DFT results

PBE+D3(BJ) gives TiMo2ReS8 in P3m1 (remark: doubtful) a density of electronic states g(E) within roughly 0.4 eV on either side of the Fermi level of 0.297 states/eV per atom and a spin polarisation of the electronic states near the Fermi level of 18.29 %. Measurements on AlAs (F-43m) find a bulk modulus of 77.2 GPa. SevenNet-0 (machine-learned potential) predicts that WZ AlAs has a K0 of 67 GPa. GGA-PBEsol predicts that Sr2SbF in P4/mmm, tetragonal (remark: without LO-TO splitting) has a top zone-centre optical mode of 178 cm-1. PET-OMat-S+D3(BJ) (machine-learned potential) predicts that GaAl2P3 in Cm, monoclinic has a V/N of 20.2 A^3/atom. MACE-MPA-0 (machine-learned potential) gives CoAg2Al3 in P3m1, trigonal an isotropic shear modulus μ (Hill approximation) of 37.47 GPa, a polycrystalline Young's modulus (Hill) of 100.1 GPa, an elastic constant C11 of 147.1 GPa, an elastic constant C12 of 78.19 GPa, an elastic constant C13 of 68.45 GPa and an elastic constant C33 of 198.4 GPa. GGA-PBE predicts that BTaC2 in P63mc, hexagonal (remark: doubtful: so small a gap may close between the k-points) has a theoretical VBM–CBM gap of 0.02 eV. GGA-PBEsol gives RuPt in P-6m2 (-1.5% biaxial strain in the (11-20) plane) a density of electronic states g(E) within roughly 0.2 eV on either side of the Fermi level of 1.305 states/eV per atom, an average vF of 3.693 10⁵ m/s, an E(ε) − E(0) of 9.504 meV atom⁻¹ and an average in-plane normal stress (+ tensile, − compressive) of -6.820 GPa. PET-OMAD-S+D3(BJ) (machine-learned potential) predicts that an atomically thin sheet of Bi2Te3 (remark: without LO-TO splitting) has a top zone-centre optical mode of 162 cm-1. GGA-PBEsol gives Fe3PtB4 in Pm, monoclinic a density of 10.01 g/cm3, a mean nearest-neighbor separation of 1.973 angstrom, a unit-cell edge length a of 3.971 angstrom, a lattice parameter b of 3.119 angstrom, a length of lattice vector c of 5.436 angstrom and a β angle of the conventional unit cell of 92.19 °. As measured, InGa3N4 (alloy, P63mc) has a band gap of 2.55 eV (film, 105 nm, 295 K, optical transmission). GGA-PBE gives InGa3N4 in P3m1 a theoretical VBM–CBM gap of 0.53 eV. GGA-PBEsol predicts that HgZnSeTe in R3m, rhombohedral has a density of 6.919 g/cm3, a mean nearest-neighbor separation of 2.541 angstrom, a unit-cell edge length a of 4.321 angstrom and a mean distance d_avg of the 4 nearest atoms from the Hg site of 2.698 angstrom. Experimentally, unstrained MnS (α, Fm-3m) has an ordered moment of 5 μB (for Mn, low temperature, neutron diffraction). WC predicts that MnS in P63/mmc (+3.38% shear strain between [1-100] and [0001]) has a N(EF) of 0.106 states/eV per atom, a highest spin magnetic moment among all atomic sites of 3.671 μ_B, an E(ε) − E(0) of 2.517 meV atom⁻¹ and a τ of 1.564 GPa.